{"compound": "Fe4Ir", "space_group": "I4/m, no. 87", "system": "+2.4% (100) biaxial strain, out-of-plane dimension fixed", "method": "PET-OMat-S (machine-learned potential)", "E_strained − E_unstrained [meV per atom]": 14.97, "mean biaxial stress (tension positive) [GPa]": 7.973}
{"compound": "ZrRuCoAl", "space_group": "F-43m", "method": "GGA-PBEsol", "average DOS within approximately ±0.2 eV of the Fermi level [states/eV per atom]": 0.160, "average v_F [10⁵ m/s]": 3.446, "Voigt–Reuss–Hill shear modulus [GPa]": 97.71, "E_Hill [GPa]": 251.3, "elastic stiffness constant C11 [GPa]": 334.1, "elastic stiffness constant C12 [GPa]": 126.2}
{"compound": "GeSiC", "space_group": "P-3m1", "system": "-2.4% biaxial strain in the (0001) plane", "method": "rev-vdW-DF2", "volume per atom [Å³/atom]": 14}
{"compound": "NbW5Mo", "space_group": "Fmm2", "method": "PET-MAD-S 1.6 (machine-learned potential)", "remark": "without LO-TO splitting", "highest Γ-point phonon frequency [cm⁻¹]": 209}
{"compound": "C4H6N6O3", "space_group": "C2/c, no. 15", "system": "biaxially strained by -2.4% in the (001) plane", "method": "rVV10", "theoretical direct band gap [eV]": 1.756}
{"compound": "V3Cr5", "space_group": "P4/mmm, no. 123", "system": "biaxially strained by +2% in the (110) plane", "method": "GGA-PBEsol", "volume per atom [Å³/atom]": 12}
{"compound": "Pb3Te2Br2", "space_group": "C2/m, no. 12", "method": "r²SCAN", "hole effective mass m_h* harmonically averaged over directions [m₀]": 0.370, "Voigt–Reuss–Hill shear modulus [GPa]": 8.24, "E_Hill [GPa]": 20.84, "ν_H": 0.265, "longitudinal wave velocity of the polycrystalline aggregate [km s⁻¹]": 2.002}
{"compound": "VCu3", "space_group": "P63/mmc, no. 194", "method": "HSE", "volume per atom [Å³/atom]": 13}
{"compound": "delta-Pd2Al3", "method": "revTPSS", "average DOS within approximately ±0.2 eV of the Fermi level [states/eV per atom]": 0.238}
{"compound": "BaTeWO6", "space_group": "P3, no. 143", "method": "HSE", "electron effective mass [m₀]": 1.56}
{"compound": "KNaSrCaCl6", "space_group": "R3, no. 146", "method": "GGA-PBEsol", "volume per atom [Å³/atom]": 29}
{"compound": "RbFeGaF6", "space_group": "P312, no. 149", "method": "MACE-MPA-0 (machine-learned potential)", "Voigt–Reuss–Hill shear modulus [GPa]": 12.22, "E_Hill [GPa]": 32.40, "elastic stiffness constant C11 [GPa]": 64.01, "elastic stiffness constant C12 [GPa]": 36.84, "elastic stiffness constant C13 [GPa]": 15.01, "elastic stiffness constant C33 [GPa]": 37.55}
{"compound": "SrSc2S3O", "space_group": "Cmc21, no. 36", "system": "biaxially strained by +2.25% in the (001) plane", "method": "vdW-DF2", "E_strained − E_unstrained [meV per atom]": 6.536, "mean biaxial stress (tension positive) [GPa]": 2.168}
{"compound": "D019 Fe3Ge", "lab value": "ordered moment = 2 μB (hexagonal kagome, Mn3Sn type, for Fe)", "method": "BEEF-vdW", "average DOS within approximately ±0.2 eV of the Fermi level [states/eV per atom]": 0.621, "spin polarisation in the vicinity of the Fermi level [%]": -24.06, "largest local magnetic moment (spin contribution) [Bohr magnetons]": 2.239}
{"compound": "CdCrRh2", "space_group": "P4/mmm", "method": "r2SCAN-L", "volume per atom [Å³/atom]": 15}
{"compound": "Ti2TaIr", "space_group": "P42/mmc, no. 131", "method": "GGA-PBEsol", "volume per atom [Å³/atom]": 16}